First-principles data

With DFT (LDA), we obtain for rock-salt lanthanum arsenide (Fm$\bar{3}$m) a cell volume per atom of 27.9 A^3/atom. Measurements on LaAs (Fm-3m) find a volume of 29.09 Å³/atom (diffraction).
With DFT (r2SCAN), we obtain for PtCu3 (Pm-3m) (+0.75% biaxial strain in the (111) plane) a cell volume per atom of 12.6 A^3/atom.
With DFT-PBEsol, we obtain for Y$_{3}$PbC (Pm$\bar{3}$m) a cell volume per atom of 22.9 A^3/atom.
With DFT (LDA), we obtain for B11 TiAu (P4/nmm) a cell volume per atom of 16.1 A^3/atom. In experiments on TiAu (Pm-3m), the volume is 17.23 Å³/atom (diffraction).
Calculations on CoAl4 (I4/m) with DFT-PBEsol yield a cell volume per atom of 13.9 A^3/atom.
Calculations on Mo$_{2}$CoNi (Pmmm) with DFT (r2SCAN) yield a cell volume per atom of 12.8 A^3/atom.
Calculations on NbTi$_{3}$N$_{4}$ (Cmmm) with DFT-PBE yield a cell volume per atom of 10.0 A^3/atom.
With DFT-PBE, we obtain for AlZrC$_{2}$ (R$\bar{3}$m) a cell volume per atom of 11.6 A^3/atom.
With DFT (r2SCAN), we obtain for WNbMo$_{2}$ (Fm$\bar{3}$m) a cell volume per atom of 16.2 A^3/atom.
Calculations on B1 strontium sulfide (at p = 8 GPa) with DFT-PBE yield a cell volume per atom of 24.5 A^3/atom. Experimentally, SrS (Fm-3m) at ambient pressure has a volume of 27.27 Å³/atom (diffraction).
Calculations on KNaTe (P4/nmm) with DFT (r2SCAN) yield a cell volume per atom of 35.0 A^3/atom. Experiment gives KNaTe (Pnma) a volume of 33.78 Å³/atom (diffraction).
Calculations on zinc-blende indium phosphide (F$\bar{4}$3m) with RPBE+D3 yield a cell volume per atom of 26.1 A^3/atom. In the lab, it shows a volume of 25.41 Å³/atom (diffraction).
Calculations on silver sulfide (Ag$_{2}$S) (Pn$\bar{3}$m) with DFT (r2SCAN) (remark: doubtful) yield a cell volume per atom of 26.0 A^3/atom. In the lab, Ag2S (P21/c) shows a volume of 18.93 Å³/atom (diffraction).
Calculations on MoNb2CN2 (#187) with MACE-MPA-0 (machine-learned potential) yield a cell volume per atom of 10.9 A^3/atom.
Calculations on rock-salt CaSe (Fm-3m) with optB88-vdW yield a cell volume per atom of 26.0 A^3/atom.
Calculations on AuAg$_{2}$Sn (P$\bar{3}$m1) with PBEsol+D3(BJ) yield a cell volume per atom of 18.0 A^3/atom.
With DFT (r2SCAN), we obtain for indium (In) (I4/mmm) a cell volume per atom of 26.4 A^3/atom. In the lab, In (I4/mmm) shows a volume of 26.02 Å³/atom (diffraction).
Calculations on sodium (Na) (Im$\bar{3}$m) with DFT (r2SCAN) yield a cell volume per atom of 37.7 A^3/atom. In the lab, it shows a volume of 37.71 Å³/atom (5 K, diffraction).
Calculations on SrTl (Pm$\bar{3}$m) with PET-OMAD-S (machine-learned potential) yield a cell volume per atom of 32.7 A^3/atom. As measured, SrTl (Pm-3m) has a volume of 32.92 Å³/atom (diffraction).
Calculations on LiGa (Fd-3m) (-3% biaxial strain in the (001) plane) with DFT-PBE yield a cell volume per atom of 15.1 A^3/atom. Experiment gives unstrained LiGa (Fd-3m) a volume of 14.67 Å³/atom (diffraction).
Calculations on cubic perovskite cesium germanium bromide with MACE-MPA-0 (machine-learned potential) yield a cell volume per atom of 35.7 A^3/atom.
Calculations on Pt7Cu (Fm-3m) with vdW-DF2 yield a cell volume per atom of 17.0 A^3/atom. In experiments on it, the volume is 14.77 Å³/atom (diffraction).
With PET-OMat-S (machine-learned potential), we obtain for C54 titanium disilicide (uniaxially strained by +0.75% along [010]) a cell volume per atom of 14.2 A^3/atom. In the lab, unstrained TiSi2 (Fddd) shows a volume of 14.14 Å³/atom (diffraction).
Calculations on rock-salt BaS (Fm-3m) (+0.8% biaxial strain in the (001) plane) with PET-OMat-S+D3(BJ) (machine-learned potential) yield a cell volume per atom of 33.0 A^3/atom. In the lab, unstrained BaS (Fm-3m) shows a volume of 32.58 Å³/atom (diffraction).
Calculations on AuPdIn (F-43m) with DFT-PBE yield a cell volume per atom of 21.6 A^3/atom.
Calculations on cooperite (platinum(II) sulfide) ((001) plane strained biaxially by -1%) with AM05 yield a cell volume per atom of 18.2 A^3/atom. When unstrained PtS (P42/mmc) is measured, the volume is 18.36 Å³/atom (diffraction).
With PET-OMAD-S (machine-learned potential), we obtain for fluorite-type PtGa$_{2}$ ((110) plane strained biaxially by -1%) a cell volume per atom of 17.1 A^3/atom. As measured, unstrained PtGa2 (Fm-3m) has a volume of 17.21 Å³/atom (diffraction).
With DFT-PBE, we obtain for hexagonal close-packed rhenium a cell volume per atom of 14.9 A^3/atom. Experiment gives Re (P63/mmc) a volume of 14.71 Å³/atom (diffraction).
Calculations on palladium ditelluride (PdTe$_{2}$) (P$\bar{3}$m1) ((0001) plane strained biaxially by -2.4%) with DFT-PBEsol yield a cell volume per atom of 23.4 A^3/atom. In experiments on unstrained PdTe2 (P-3m1), the volume is 23.90 Å³/atom (113 K, diffraction).
Calculations on antifluorite rubidium selenide ((001) plane strained biaxially by -1.2%) with DFT (r2SCAN) yield a cell volume per atom of 42.9 A^3/atom. Measurements on unstrained Rb2Se (Fm-3m) find a volume of 42.97 Å³/atom (diffraction).
Calculations on beta-BaCu$_{2}$S$_{2}$ ((001) plane strained biaxially by +2%) with DFT-PBEsol yield a cell volume per atom of 18.7 A^3/atom. As measured, unstrained BaCu2S2 (Pnma) has a volume of 19.67 Å³/atom (diffraction).
Calculations on ScAl$_{2}$N$_{3}$ (P3m1) with DFT-PBE yield a cell volume per atom of 11.9 A^3/atom.